When Ni₃Pd [P6₃/mmc] is calculated with TASK, the net spin moment is 0.66 μB/atom. Experimentally, Ni0.75Pd0.25 (alloy, Fm-3m) has a saturation moment per atom of 0.59 μB.
We ran PBEsol on CoCrCuIn [P4/mmm] (SL with (m, n) = (2, 2)) and found that its net spin moment is 0.88 μB/atom.
We ran HSE06 on Au₂FeGa₄Re [Pmm2] (SL with (m, n) = (1, 1)) and found that its net spin moment is 0.33 μB/atom.
We ran LDA on a freestanding sheet of Mn₂SSe₂ (bilayer, parallel stacking, Se over S) and found that its net spin moment is 1.23 μB/atom.
When Co₄Ir [I4/m] is calculated with WC, the net spin moment is 0.95 μB/atom.
When C₂InMnMo₃Sn [P3m1] (SL with (m, n) = (1, 1)) is calculated with HLE17, the net spin moment is 0.30 μB/atom.
We ran rVV10 on Fe₃NiPd₂Pt₂ [I4mm] (SL with (m, n) = (1, 1)) and found that its net spin moment is 1.39 μB/atom.
When EuLiTeF [P4/nmm] is calculated with PBEsol+U, the net spin moment is 1.75 μB/atom.
When Al₂GaInMn₄ [P4/mmm] (SL with (m, n) = (1, 1)) is calculated with r2SCAN, the net spin moment is 1.63 μB/atom.
When CoMoNiW [P4/mmm] (SL with (m, n) = (2, 2)) is calculated with PBEsol, the net spin moment is 0.10 μB/atom.
We ran MS1 on AlCo₄Nb [Pmma] (SL with (m, n) = (2, 2)) and found that its net spin moment is 0.65 μB/atom.
We ran r2SCAN on Ag₂AlCl₆FeI₂ [P1] (SL with (m, n) = (1, 1)) and found that its net spin moment is 0.42 μB/atom.
We ran optB86b-vdW on MnNNi [P2/m] (SL with (m, n) = (1, 1)) and found that its net spin moment is 0.49 μB/atom.
We ran r2SCAN on Co₂Ir₂Rh [P4/m] (SL with (m, n) = (1, 1)) and found that its net spin moment is 0.98 μB/atom.
When BaFeO₆RuSr [R-3m] (SL with (m, n) = (2, 2)) is calculated with OFR2, the net spin moment is 0.72 μB/atom.
When S₂Se₂VZn₂ [C2] (SL with (m, n) = (1, 1)) is calculated with optPBE-vdW, the net spin moment is 0.14 μB/atom.
We ran r2SCAN on Co₃Cu₂Ni₃ [Pmn2₁] (SL with (m, n) = (2, 2)) and found that its net spin moment is 0.91 μB/atom.
We ran r2SCAN+rVV10 on CoPt₂W [Ama2] and found that its net spin moment is 0.36 μB/atom.
When Al₂Co₂FeHfIr₂ [P-4m2] is calculated with HSEsol, the net spin moment is 0.75 μB/atom.
We ran SOGGA11 on MoWPt4Co2 [Amm2] (1 + 1 superlattice) and found that its net spin moment is 0.12 μB/atom.
When L12 FePt₃ is calculated with PBEsol (remark: not the ground state), the net spin moment is 1.07 μB/atom. Measurements on Fe0.25Pt0.75 (alloy, Fm-3m) find a saturation moment per atom of 0.94 μB (4.2 K, magnetization).
When AuBiCeSb [Pmm2] is calculated with PBEsol, the net spin moment is 0.14 μB/atom.
When AlCoFe₂Sc₂ [C2/m] is calculated with rMS-RPBEl, the net spin moment is 0.62 μB/atom.
We ran v2-sregTM on CuF2 [P42/mnm] and found that its net spin moment is 0.33 μB/atom.